Calculated properties

[EAM (force field)] TiAl2 (space group Cmmm): average volume per atom = 16.6 A^3/atom [expt.: volume = 16.09 Å³/atom (diffraction)]
[DFT (PBEsol)] orthorhombic ordered Hf0.5Ti0.5O2(110) slab (space group Pmc21), t_film = 10.7 Å: computed Eg^dir = 3.179 eV
[DFT (PBEsol)] rhombohedral B2NP(11-20) slab (space group R3m), t_film = 8.7 Å: specific surface energy = 0.63 J/m2
[GFN1-xTB (tight binding)] In2SbGa6Al3P12 (space group C2) (remark: doubtful: the cell and its end members may not have kept one structure): enthalpy of mixing ΔH_mix from the Amm2 end members InGa2AlP4 and SbGa2AlP4 = 2.964 meV atom⁻¹
[PBE+D3(BJ)] monoclinic WSSe (space group Cm), 2D form, number of layers: 2: average nearest-neighbor distance ⟨dNN⟩ = 2.451 Å, thickness excluding van der Waals radii = 9.570 Å, mean interlayer d-spacing = 6.205 Å
[DFT (PBEsol)] SnPbGe2Se2S2 (space group P1): average volume per atom = 23.8 A^3/atom
[DFT (PBEsol)] C15 NbCr2, neutral Va_Cr defect, 24-atom host supercell, Cr-rich regime: defect formation energy = 2.76 eV
[DFT (PBE)] NbMoN2 (space group Pmm2), neutral N interstitial, 32-atom cell, from the pure elements (remark: doubtful: the cell, or its vacuum, may be too small for this result): defect formation energy = 3.17 eV
[MACE-MPA-0 (machine-learned potential)] Ca4Se3SO12 (space group Pm): heat of formation = -2.10 eV per atom
[DFT-LDA] thiospinel CuCr4FeS8 (remark: not the ground state): mean density of states in a window of roughly ±0.4 eV centred on EF = 0.678 states/eV per atom, spin polarization near the Fermi level = -1.91 %, largest single-site spin moment (m_max) = 2.777 Bohr magnetons [expt.: ordered moment = 3.06 μB (powder, for Fe, neutron diffraction)]
[DFT (PBEsol)] rhombohedral sodium bismuth disulfide (NaBiS2) (space group R-3m), neutral Na_Bi defect, supercell of 28 atoms: net magnetic moment of the simulation cell (spin only) = 0.009 Bohr magnetons, largest single-site spin moment (m_max) = 0.000 Bohr magnetons
[DFT (PBEsol)] rhombohedral ordered Sn0.5Ge0.5Se0.5Te0.5 (space group R3m) (remark: without LO-TO splitting): highest optical phonon frequency at Γ = 165 cm-1